First-principles data

Heusler Co2MnSb by MACE-MPA-0 (machine-learned potential) → incompressibility 165 GPa
HfSnO4 [P2/c] by rSCAN → reciprocal of the direction-averaged inverse hole effective mass 2.109 m₀
barium strontium titanium oxide BaSrTi2O6 [R3m] by DFT (PBE) → E_f -3.11 eV/atom
indium gallium aluminum phosphide In2GaAl4P7 [Imm2] by PET-OMAD-S (machine-learned potential) → E_f -0.43 eV/atom
lead tin ruthenium oxide Pb3SnRu2O9 [P4/mmm], (100) plane strained biaxially by +2%, remaining dimensions unchanged by DFT (PBEsol) → mean nearest-neighbour (NN) spacing 2.156 Å, minimum first-shell coordination distance d_min of Sn 1.991 Å, longest Sn bond length in the first coordination shell 2.136 Å
ZrSi5C6 [R3] by PET-OMAD-S (machine-learned potential) → G_Hill 118.6 GPa, E_VRH 295.3 GPa, elastic tensor component C11 363.1 GPa, elastic tensor component C12 150.6 GPa, elastic tensor component C13 92.33 GPa, elastic tensor component C33 348.0 GPa
lithium silver chloride LiAg3Cl4 [C2/m] by DFT (PBE) → incompressibility 39 GPa
Fe3Co2Ni [P-3m1] by rSCAN → density of states within about 0.2 eV of the Fermi energy 1.143 states/eV per atom, spin polarisation of the electronic states near the Fermi level -75.53 %, largest on-site spin moment 3.046 Bohr magnetons
Si2CGe [P3m1] by DFT (PBE) → density of states within about 0.2 eV of the Fermi energy 0.237 states/eV per atom
GeSi3O8 [P2/m] by DFT (r2SCAN) → lattice parameter a 4.236 Å, lattice parameter b 2.724 Å, cell parameter along the c axis 8.495 Å, mass per unit volume 4.825 g/cm^3, mean nearest-neighbour (NN) spacing 1.786 Å, lattice parameter β (conventional cell) 90.25 degrees
indium gallium aluminum antimonide InGa2AlSb4 [R3m], biaxial ε∥ = +3%, (0001) plane by PET-MAD-S 1.6 (machine-learned potential) → average volume per atom 32.0 Å³/atom
cesium rubidium lithium iodide CsRbLi4I6 [C2/m] by DFT (PBE) → average volume per atom 37.4 Å³/atom
yttrium indium nitride Y4InN5 [R-3m] by DFT (PBE) → calculated Eg 0.72 eV
hcp Co [P63/mmc], biaxial ε∥ = +2.4%, (0001) plane by DFT (PBEsol) (remark: without LO-TO splitting) → highest optical phonon frequency at Γ 267 cm-1
lithium strontium chromium fluoride LiSrCrF6 [P-31c] by DFT (r2SCAN) → largest on-site spin moment 2.870 Bohr magnetons
SnGe [I-4m2], +2% uniaxial strain along [110], other dimensions held by DFT (LDA) → N(EF) 0.452 states/eV per atom, Fermi velocity averaged over the Fermi surface 12.55 10⁵ m/s, uniaxial tensile stress (negative in compression) 2.494 GPa
aluminum indium gallium oxide AlInGa2O6 [R3] by SevenNet-l3i5 (machine-learned potential) → average volume per atom 10.4 Å³/atom
Ti3Ir3Ge2Si [P3] by DFT (r2SCAN) → E_f -0.86 eV/atom
A15 Cr3Si by DFT (r2SCAN) → average volume per atom 11.2 Å³/atom; vs lab value: volume = 11.81 Å³/atom (diffraction)
fluorite TiO2 by LDA+U → incompressibility 280 GPa; vs lab value: TiO2 (rutile, P42/mnm): bulk modulus = 217.1 GPa (isotropic polycrystalline average)
tantalum niobium molybdenum phosphide TaNbMoP3 [R3] by SevenNet-0 (machine-learned potential) → G_Hill 72.34 GPa, E_VRH 192.2 GPa, elastic tensor component C11 234.3 GPa, elastic tensor component C12 117.7 GPa, elastic tensor component C13 172.9 GPa, elastic tensor component C33 375.2 GPa
tungsten molybdenum telluride WMoTe4 [P-6m2] by DFT (LDA) → elastic tensor component C33 53.90 GPa, elastic tensor component C44 27.52 GPa, Poisson's ratio (Voigt–Reuss–Hill average) 0.171
bismuth iodide BiI3 [P-3], biaxial ε∥ = +3.6%, (0001) plane by PBE+D3(BJ) → electron band mass 0.68 m₀
Sr4ScNbO8 [C2/m] by DFT (PBE) → average volume per atom 15.0 Å³/atom